Calculated properties

Calculations on Na6Si3OS8 in P21/c with r2SCAN+D4 yield a formation energy of -1.38 eV per atom. With HSE06, we obtain for kesterite-type Cu2ZnSnS4 a formation energy of -0.59 eV per atom. When Cu2ZnSnS4 (I-4) is measured, the formation enthalpy is -468 kJ/mol (at 298 K, by reaction calorimetry from simple sulphides).